DFT results

CsLiZnTe₂ (space group I-4m2) by an optimally tuned hybrid with spin-orbit coupling → calculated energy band gap 2.79 eV
KNdW₂O₈ (space group C2/m) by HSE06 (remark: 4f levels left out) → calculated energy band gap 5.23 eV
Ba₃Y₄O₉ (space group R3) by HSE06 → calculated energy band gap 5.18 eV [measured: band gap = 5.59 eV (powder, diffuse reflectance)]
InSiS₃ (space group P-31m), start: r²SCAN by GW (G₀W₀@r2SCAN) → calculated energy band gap 3.02 eV
Mg3Te2Se (space group Cc) by HSE06 → calculated energy band gap 3.20 eV
Rb2TaF7 (space group Pmmn) by r2SCAN → calculated energy band gap 6.35 eV
Ga₈SiO₁₄ (space group Pmc2₁) by HSE06 → calculated energy band gap 4.06 eV
2H-MoSe₂ (space group P6₃/mmc) by G0W0 with spin-orbit coupling → calculated energy band gap 1.34 eV [measured: band gap = 1.1 eV (2H, indirect, bulk)]
baddeleyite-type NbON (space group P21/c) by an optimally tuned hybrid with spin-orbit coupling → calculated energy band gap 2.42 eV [measured: NbON (P21/c): optical gap = 2.1 eV (at an unstated temperature, on a film)]
orthorhombic Lu₂Mo₃O₁₂ by HSE06 → calculated energy band gap 5.61 eV
Cu₂ZnIn₂S₅ (space group C222) by HSE06+D3 → calculated energy band gap 1.62 eV
Na₂NiS₂ (space group Cmc2₁) by HSE06+D3 → calculated energy band gap 2.42 eV
ordered Mg₀.₂₅Hg₀.₇₅Se (space group P-43m) by G0W0 with spin-orbit coupling → calculated energy band gap 0.59 eV
Na₂Ni₇O₁₄ (space group P-1) by r2SCANh → calculated energy band gap 1.45 eV
Sb₂SiTe₄ (space group R-3m) by HSE06+D3 → calculated energy band gap 0.00 eV
Sr₂W₂N₅ (space group C2/m) by r2SCAN → calculated energy band gap 0.00 eV